ordered In0.25Ga0.75Se in P3m1, no. 156 was studied in LDA, where its average volume per atom equals 25 Å³/atom.
GeBi2SeTe3 in Imm2, no. 44 was studied in LDA, where its enthalpy of formation equals 0.0 eV atom⁻¹.
ScInO3 in R3c, no. 161 was studied in PBEsol, where its lowest optical phonon frequency at Γ (imaginary shown as negative) equals 140.1 cm^-1, its average ε∞ equals 4.800, its long-wavelength refractive index n∞ averaged over polarisation directions equals 2.191 and its birefringence Δn (ne − no) equals -0.069.
Within PBE, an isolated sheet of SnCdSSe (remark: doubtful: it relaxed to a cell whose proportions differ from the given one's by over 8%) is found to have an ionization potential (IP) of 4.8 eV.
Within PBEsol, Fe13Mn3 in P4/mmm, no. 123 (+1.5% (001) biaxial strain) is found to have a magnetic moment of 1.9 μ_B/atom.
NbWTi2O8 in Immm (+1.5% uniaxial strain along [100]) was studied in vdW-DF-cx, where its average DOS within approximately ±0.4 eV of the Fermi level equals 0.544 states/eV per atom, its strain energy Es equals 2.208 meV/atom and its applied uniaxial stress (σ > 0 for tension) equals 3.865 GPa.
Within r2SCAN+rVV10, MoReS4 in P-6m2 (at 1 GPa) is found to have an average DOS within approximately ±0.2 eV of the Fermi level of 0.389 states/eV per atom, a spin polarization ratio near the Fermi energy of 58.62 % and a maximum spin magnetic moment on a single atom of 0.543 Bohr magnetons.
Within PBEsol, NaCu3O2 in R-3m is found to have an elastic modulus C13 of 61.90 GPa, an elastic modulus C33 of 79.97 GPa, an elastic modulus C44 of 5.89 GPa, a νH of 0.457, a longitudinal wave speed cL in a polycrystal of 4.202 km s⁻¹ and a S-wave velocity of the polycrystalline material of 1.180 km s⁻¹.
PdAu7 in Cmmm, no. 65 (uniaxial strain ∥ [100]: -1%) was studied in PET-OMAD-S (machine-learned potential), where its average volume per atom equals 17 Å³/atom.
VCrB7C in Pm, no. 6 (+2.25% (001) biaxial strain) was studied in MACE-MPA-0 (machine-learned potential), where its strain energy Es equals 12.69 meV/atom and its mean biaxial stress (tension positive) equals 11.43 GPa.
niobium dioxide in C2/m, no. 12 was studied in revTPSS, where its average DOS within approximately ±0.4 eV of the Fermi level equals 0.306 states/eV per atom.
ordered CdSn0.5Ge0.5O3 in R3, no. 146 was studied in SevenNet-l3i5+D3(BJ) (machine-learned potential), where its elastic modulus C44 equals 69.73 GPa.
ordered Mg0.25Zn0.75O in Pm, no. 6 was studied in LDA, where its calculated minimum vertical band gap equals 1.214 eV. Measurements on Mg0.25Zn0.75O (alloy, P63mc) find a band gap of 3.83 eV (film, optical absorption).
Within PBE, an isolated sheet of ordered SnS1.8Se0.2 (both in-plane lattice constants changed by +1%) (remark: doubtful) is found to have an effective mass of electrons of 0.37 mₑ.
ordered Si1.5Ge0.5C in P3m1, no. 156 (under 1.5 GPa) was studied in PBEsol (remark: doubtful: the cell's symmetry or starting geometry may have kept it from a lower structure), where its shortest Si–neighbor distance in the first coordination shell equals 1.867 Å.
PbGeAs2 in R3m, no. 160 was studied in PBE+D3(BJ), where its density ρ equals 5.945 g/cc, its mean distance to the closest neighbouring atom equals 2.528 Å, its lattice parameter along the a axis equals 3.978 Å, its c equals 26.27 Å and its mean bond length between the Ge site and its 4 nearest neighbours equals 2.507 Å.